Simulation summary

## HfNbSe2Te2 (No. 164)
rVV10 results
formation energy: -0.70 eV/atom

## Mg2CdZnTe2Se2 (Pmm2)
vdW-DF3-opt1 results
formation energy: -0.76 eV/atom

## LaIrAs2 (No. 166)
optB88-vdW results
remark: doubtful: it includes the strain energy of another functional's geometry
formation energy: -0.83 eV/atom

## RuCo2Ni2 (No. 166)
GGA-PBEsol results
formation energy: 0.11 eV/atom

## Y2In2Se (No. 166)
PET-OMat-S (machine-learned potential) results
formation energy: -0.88 eV/atom

## SnTiPtSe6 (No. 146)
rVV10 results
formation energy: -0.52 eV/atom

## Mg4ZnTe5 (R3m)
PET-MAD-S 1.6 (machine-learned potential) results
formation energy: -0.98 eV/atom

## La2NiSi (No. 160)
GGA-PBEsol results
formation energy: -0.55 eV/atom

## NbVAu2 (No. 123)
HSE results
formation energy: 0.02 eV/atom

## Rb2CaThTe4 (No. 10)
GGA-PBEsol results
formation energy: -1.31 eV/atom

## aluminum monoselenide (No. 194)
MS2 results
remark: doubtful: it includes the strain energy of another functional's geometry
formation energy: -0.40 eV/atom

## AuIn (No. 194)
GGA-PBEsol results
formation energy: -0.22 eV/atom
experimental value: AuIn (phase not stated): formation enthalpy -10.8 kcal/mol (298.15 K)

## W3Cr (Pm-3n)
rMS-RPBEl results
formation energy: 0.15 eV/atom

## Au3Pd (No. 25)
HSE results
remark: doubtful: it includes the strain energy of another functional's geometry
formation energy: -0.07 eV/atom
experimental value: Au3Pd (alloy, Fm-3m): formation enthalpy -32 kJ/mol (298 K, direct reaction calorimetry)

## Cu2GeSTe2 (No. 44)
PET-OMat-S (machine-learned potential) results
formation energy: -0.15 eV/atom

## In3GaPAs3 (No. 160)
PET-OMAD-S (machine-learned potential) results
formation energy: -0.19 eV/atom